[r²SCAN] strontium titanium oxide SrTi₂O₅ (No. 63): volume per atom = 12.2 Å3/atom; vs measured: SrTi2O5 (Cmm2): volume = 24.65 Å³/atom (diffraction)
[r²SCAN] strontium titanium trioxide (No. 167), (123̄2)-oriented surface: surface formation energy = 1.22 J/m²
[HSE06] indium gallium phosphide In₄GaP₅ (No. 119): computed electronic band gap = 1.48 eV; vs measured: Ga0.2In0.8P (alloy, F-43m): band gap = 1.54 eV (single crystal, 300 K, direct, absorption)
[r²SCAN+rVV10] LT-hafnium molybdate: total magnetic moment per atom = 0.00 μB per atom